{"formula": "MAX-phase V2CGe", "xc": "rVV10", "remark": "doubtful: it includes the strain energy of another functional's geometry", "formation energy [eV/atom]": -0.43}
{"formula": "trigonal Li2ZrF6", "case": "-1% (0001) biaxial strain", "xc": "SCAN", "remark": "doubtful", "hole mass (harmonic mean over directions) [m_e]": 4.097}
{"formula": "InGa3Se3S", "sg": "P3m1", "case": "+1% (0001) biaxial strain", "xc": "PBEsol", "calculated band gap [eV]": 0.43}
{"formula": "LaCo2As2", "sg": "I4/mmm", "xc": "SevenNet-0 (machine-learned potential)", "volume [Å³/atom]": 17.4, "experiment": "volume 17.21 Å³/atom (298 K, diffraction)"}